Simulation summary

luzonite Ga3AlAs4 by PBE0@PBE -> calculated VBM–CBM gap 2.21 eV [lab value: Ga0.75Al0.25As (alloy, F-43m): band gap 1.81 eV (film, 300 K, direct, reflectivity)]
HgV6Ge [No. 200] by PBE -> calculated VBM–CBM gap 0.00 eV
Mo2WHfSeTe7 [No. 6] by HSE06 -> calculated VBM–CBM gap 0.00 eV
FeAlP2S6, isolated sheet by PBEsol (remark: doubtful: the gap is so narrow that the bands may be crossed or inverted) -> calculated VBM–CBM gap 0.07 eV
AlIn2As3 [No. 156], (11-20) facet, 4.2 Å film by PBEsol -> calculated VBM–CBM gap 1.62 eV
B2 RuSc [No. 221], (110) facet, 18.2 Å film by PBE -> calculated VBM–CBM gap 0.00 eV
BiSbS3 [No. 12], isolated sheet, 2 layers by r²SCAN+rVV10 -> calculated VBM–CBM gap 1.06 eV
Ge2SiC [No. 8], (010) facet, 4.7 Å film by PBEsol -> calculated VBM–CBM gap 0.00 eV
Al5In3Ga4As12 [P1] by r2SCAN -> calculated VBM–CBM gap 1.04 eV
WZ InAs, (11-20) facet, 6.4 Å film by PBEsol -> calculated VBM–CBM gap 0.99 eV [lab value: InAs (wurtzite, P63mc): band gap 0.48 eV (nanostructure, 10 K, polarized photocurrent spectroscopy)]
Co3PtPd2O6, (100)-cut slab, about 13 Å thick (on the ordered crystal's own axes) by PBE+U -> calculated VBM–CBM gap 0.00 eV
MoW2S3Se3 [No. 8] by PBE0@PBE -> calculated VBM–CBM gap 1.94 eV